According to r2SCAN+rVV10, cotunnite-type SnCl2 (Pnma) (remark: without LO-TO splitting) has a highest Γ-point phonon frequency of 254 cm⁻¹.
At the r2SCAN+rVV10 level, trigonal SrCa2Se3 (P-3m1) (remark: without LO-TO splitting) shows a highest Γ-point phonon frequency of 256 cm⁻¹.
At the r2SCAN+rVV10 level, SCl2 (P212121) (remark: without LO-TO splitting) shows a highest Γ-point phonon frequency of 513 cm⁻¹.
At the r2SCAN level, BaZrGe3O9 (P-6c2) (remark: without LO-TO splitting) shows a highest Γ-point phonon frequency of 922 cm⁻¹. Measurements on BaZrGe3O9 (P-6c2) find a highest zone-centre phonon of 908 cm⁻¹ (powder, Raman).
At the r2SCAN level, orthorhombic SrB4O7 (Pmn2_1) (remark: without LO-TO splitting) shows a highest Γ-point phonon frequency of 1346 cm⁻¹.
According to r2SCAN, Ag3AsS4 (Pmn21) (remark: without LO-TO splitting) has a highest Γ-point phonon frequency of 384 cm⁻¹.
According to r2SCAN+rVV10, monoclinic BiInTe3 (P2_1/m) (remark: without LO-TO splitting) has a highest Γ-point phonon frequency of 209 cm⁻¹.
According to r2SCAN, monoclinic Cs2Mo3O10 (C2/c) (remark: without LO-TO splitting) has a highest Γ-point phonon frequency of 982 cm⁻¹.
At the r2SCAN level, tetragonal SrCaLaBiO6 (P-4n2) (remark: has imaginary modes; without LO-TO splitting) shows a highest Γ-point phonon frequency of 692 cm⁻¹.
At the r2SCAN+rVV10 level, GaAlS3 (Cmc21) (remark: without LO-TO splitting) shows a highest Γ-point phonon frequency of 428 cm⁻¹.
According to r2SCAN, monoclinic V2MoO8 (C2/m) (remark: has imaginary modes; without LO-TO splitting) has a highest Γ-point phonon frequency of 969 cm⁻¹.
At the r2SCAN+U level, monoclinic AlWO4 (P2_1/c) (remark: without LO-TO splitting) shows a highest Γ-point phonon frequency of 885 cm⁻¹.